Simulation summary

crystal, space group, case, theory, result, expt.
BaAg2GeSSe3, "P1, no. 1", under uniaxial strain of -2% in the [100] direction, HSE06 hybrid DFT, length of lattice vector a 6.366 Å; lattice parameter b 6.599 Å; lattice parameter c 6.556 Å; mass per unit volume 5.482 g/cm3; ⟨dNN⟩ 2.492 Å; minimum first-shell distance around S 2.213 Å, -
AlB2-type ScB2, P6/mmm, -1.6% biaxial strain in the (0001) plane, DFT (PBEsol), length of lattice vector a 3.078 Å; lattice parameter c 3.511 Å; mass per unit volume 3.837 g/cm3; ⟨dNN⟩ 2.017 Å; minimum first-shell distance around Sc 2.498 Å; maximum distance from Sc to its first-shell neighbors 2.498 Å, "unstrained ScB2 (AlB2 type, P6/mmm): a = 3.146, c = 3.517 Å, density = 3.67 g/cm³ (298 K)"
GaAl3PAs3, "Amm2, no. 38", -, r2SCAN meta-GGA, length of lattice vector a 3.976 Å; lattice parameter b 7.951 Å; lattice parameter c 11.24 Å; mass per unit volume 3.798 g/cm3; ⟨dNN⟩ 2.415 Å; minimum first-shell distance around As 2.435 Å, -
HgZn4Te5, "Imm2, no. 44", -, r2SCAN meta-GGA, length of lattice vector a 4.383 Å; lattice parameter b 21.94 Å; lattice parameter c 6.202 Å; mass per unit volume 6.127 g/cm3; ⟨dNN⟩ 2.664 Å, -
Ti2CSb, "R-3m, no. 166", -, r2SCAN meta-GGA, length of lattice vector a 3.233 Å; lattice parameter c 20.14 Å; mass per unit volume 6.273 g/cm3; ⟨dNN⟩ 2.350 Å, -
rutile SnO2, "P4_2/mnm, no. 136", under uniaxial strain of -1.5% in the [110] direction, r2SCAN meta-GGA, length of lattice vector a 4.726 Å; lattice parameter c 3.227 Å; mass per unit volume 6.943 g/cm3; ⟨dNN⟩ 2.045 Å; minimum first-shell distance around Sn 2.033 Å; maximum distance from Sn to its first-shell neighbors 2.077 Å, "unstrained SnO2 (rutile type, P42/mnm): a = 4.72, c = 3.16 Å; unstrained SnO2 (rutile, P42/mnm): density = 6.85 g/cm³"
K2Po, "I4/mmm, no. 139", -, r2SCAN meta-GGA, length of lattice vector a 5.915 Å; lattice parameter c 8.363 Å; mass per unit volume 3.260 g/cm3; ⟨dNN⟩ 3.622 Å; K–neighbour distance averaged over the 4 closest atoms 3.622 Å, -
BaAgF6, "R-3m, no. 166", -, DFT (PBEsol), length of lattice vector a 7.530 Å; lattice parameter c 7.132 Å; mass per unit volume 5.109 g/cm3; ⟨dNN⟩ 2.082 Å, -
Pb2O3, "P2_1/c, no. 14", -, r2SCAN meta-GGA, "length of lattice vector a 7.601 Å; lattice parameter b 5.673 Å; lattice parameter c 7.878 Å; mass per unit volume 9.824 g/cm3; ⟨dNN⟩ 2.182 Å; ∠(a, c) of the conventional cell 113.0 deg", density = 10.05 g/cm³ (298 K)
GaSe, "Cm, no. 8", -, rVV10, length of lattice vector a 6.661 Å; lattice parameter b 3.848 Å; lattice parameter c 8.303 Å; mass per unit volume 4.817 g/cm3; ⟨dNN⟩ 2.496 Å; Se–neighbour distance averaged over the 3 closest atoms 2.514 Å, "GaSe (hexagonal, P63/mmc): density = 5.03 g/cm³"
Au8SeF6, R-3, -, r2SCAN meta-GGA, length of lattice vector a 8.028 Å; ⟨d⟩ from the Se site to its 6 NNs 2.604 Å, -
Li2MgGeTe4, I-4, -, r2SCAN meta-GGA, length of lattice vector a 6.462 Å; lattice parameter c 12.07 Å; mass per unit volume 4.093 g/cm3; ⟨dNN⟩ 2.670 Å; minimum first-shell distance around Te 2.600 Å; maximum distance from Te to its first-shell neighbors 2.848 Å, -
SrO2, "C2/c, no. 15", "biaxial ε∥ = -1.5%, (001) plane", r2SCAN meta-GGA, length of lattice vector a 7.146 Å; lattice parameter b 3.765 Å; lattice parameter c 7.518 Å; mass per unit volume 4.466 g/cm3; ⟨dNN⟩ 1.841 Å; minimum first-shell distance around O 1.500 Å, unstrained SrO2 (I4/mmm): density = 4.78 g/cm³
CrNi5, "P-62m, no. 189", -, r2SCAN meta-GGA, length of lattice vector a 4.305 Å; lattice parameter c 4.073 Å; mass per unit volume 8.773 g/cm3; ⟨dNN⟩ 2.464 Å, -
AuAg3In2, "Pm, no. 6", -, r2SCAN meta-GGA, "length of lattice vector a 5.024 Å; lattice parameter b 3.212 Å; lattice parameter c 7.328 Å; mass per unit volume 10.87 g/cm3; ⟨dNN⟩ 2.898 Å; ∠(a, c) of the conventional cell 104.2 deg", -
La2O2BrI, "P4mm, no. 99", -, HSE06 hybrid DFT, length of lattice vector a 4.107 Å; lattice parameter c 9.440 Å; mass per unit volume 5.389 g/cm3; ⟨dNN⟩ 2.719 Å; Br–neighbour distance averaged over the 8 closest atoms 3.405 Å, -
BeZnTe2, "R3m, no. 160", -, r2SCAN meta-GGA, length of lattice vector a 4.164 Å; lattice parameter c 20.45 Å; mass per unit volume 5.346 g/cm3; ⟨dNN⟩ 2.501 Å; Te–neighbour distance averaged over the 4 closest atoms 2.554 Å, -
Ga2AlP2As, I-4m2, -1.5% biaxial strain in the (001) plane, r2SCAN meta-GGA, length of lattice vector a 3.853 Å; lattice parameter c 16.78 Å; mass per unit volume 4.043 g/cm3; ⟨dNN⟩ 2.372 Å; minimum first-shell distance around Ga 2.363 Å; maximum distance from Ga to its first-shell neighbors 2.418 Å, -
La2PtPdP2, "P-6m2, no. 187", "biaxial ε∥ = -2%, (0001) plane", r2SCAN meta-GGA, length of lattice vector a 4.163 Å; lattice parameter c 8.295 Å; mass per unit volume 8.552 g/cm3; ⟨dNN⟩ 2.659 Å; minimum first-shell distance around Pt 2.404 Å; maximum distance from Pt to its first-shell neighbors 2.404 Å, -
Pt3RhCu2Al6, "I4mm, no. 107", "biaxial ε∥ = -1%, (001) plane", r2SCAN meta-GGA, length of lattice vector a 4.291 Å; lattice parameter c 17.81 Å; mass per unit volume 9.893 g/cm3; ⟨dNN⟩ 2.580 Å; minimum first-shell distance around Rh 2.596 Å; maximum distance from Rh to its first-shell neighbors 3.034 Å, -
ZrSiC2, "P6_3mc, no. 186", "biaxial ε∥ = -2.25%, (0001) plane", HSE06 hybrid DFT, length of lattice vector a 3.228 Å; lattice parameter c 11.33 Å; mass per unit volume 4.655 g/cm3; ⟨dNN⟩ 1.957 Å; minimum first-shell distance around C 1.894 Å; maximum distance from C to its first-shell neighbors 2.093 Å, -
Sc4BiSb3Se4, "I4mm, no. 107", -, r2SCAN meta-GGA, length of lattice vector a 5.462 Å; lattice parameter c 19.88 Å; mass per unit volume 5.993 g/cm3; ⟨dNN⟩ 2.805 Å, -
Cs2CaCl2I2, "I4/mmm, no. 139", -, r2SCAN meta-GGA, length of lattice vector a 5.485 Å; lattice parameter c 19.15 Å; mass per unit volume 3.634 g/cm3; ⟨dNN⟩ 3.138 Å; Cl–neighbour distance averaged over the 2 closest atoms 2.743 Å, -
Y2Se3, "C2/m, no. 12", -, r2SCAN meta-GGA, "length of lattice vector a 7.102 Å; lattice parameter b 12.29 Å; lattice parameter c 7.035 Å; mass per unit volume 4.761 g/cm3; ⟨dNN⟩ 2.845 Å; ∠(a, c) of the conventional cell 109.5 deg", Y2Se3 (Fddd): density = 5.13 g/cm³
Cu2HgSiSe4, "I-42m, no. 121", "biaxial ε∥ = -3%, (001) plane", HSE06 hybrid DFT, length of lattice vector a 5.579 Å; lattice parameter c 11.45 Å; mass per unit volume 6.262 g/cm3; ⟨dNN⟩ 2.366 Å; minimum first-shell distance around Se 2.289 Å; maximum distance from Se to its first-shell neighbors 2.640 Å, "unstrained Cu2HgSiSe4 (wurtz-stannite, Pmn21): density = 6.248 g/cm³ (300 K, X-ray)"
MgZn3S2Se2, "R3m, no. 160", -, r2SCAN meta-GGA, length of lattice vector a 3.946 Å; lattice parameter c 38.98 Å; mass per unit volume 4.193 g/cm3; ⟨dNN⟩ 2.401 Å, -
CaLa2Te3, "P-3m1, no. 164", -, r2SCAN meta-GGA, length of lattice vector a 4.561 Å; lattice parameter c 11.23 Å; mass per unit volume 5.751 g/cm3; ⟨dNN⟩ 3.189 Å; minimum first-shell distance around La 3.188 Å; maximum distance from La to its first-shell neighbors 3.318 Å, -
TiIr3O8, "R-3, no. 148", -, r2SCAN meta-GGA, length of lattice vector a 6.905 Å; lattice parameter c 8.423 Å; mass per unit volume 10.78 g/cm3; ⟨dNN⟩ 1.991 Å, -
WNbRuNi, "P-1, no. 2", -, r2SCAN meta-GGA, length of lattice vector a 3.853 Å; lattice parameter b 3.922 Å; lattice parameter c 3.796 Å; mass per unit volume 12.64 g/cm3; ⟨dNN⟩ 2.704 Å; Nb–neighbour distance averaged over the 12 closest atoms 2.728 Å, -
C49 HfGe2, -, under uniaxial strain of +1% in the [001] direction, r2SCAN meta-GGA, length of lattice vector a 3.774 Å; lattice parameter b 14.99 Å; lattice parameter c 3.791 Å; mass per unit volume 10.03 g/cm3; ⟨dNN⟩ 2.679 Å; minimum first-shell distance around Ge 2.596 Å, "HfGe2 (Cmcm): a = 3.815, b = 15.004, c = 3.78 Å (diffraction, on the paper's own axes)"
Y3AlN, "Pm-3m, no. 221", -, r2SCAN meta-GGA, length of lattice vector a 4.769 Å; mass per unit volume 4.711 g/cm3; ⟨dNN⟩ 2.582 Å; Al–neighbour distance averaged over the 12 closest atoms 3.372 Å, -
HfTiN2S, I4mm, -1% biaxial strain in the (001) plane, HSE06 hybrid DFT, length of lattice vector a 3.831 Å; lattice parameter c 12.25 Å; mass per unit volume 5.292 g/cm3; ⟨dNN⟩ 2.078 Å; minimum first-shell distance around Ti 2.024 Å; maximum distance from Ti to its first-shell neighbors 2.230 Å, -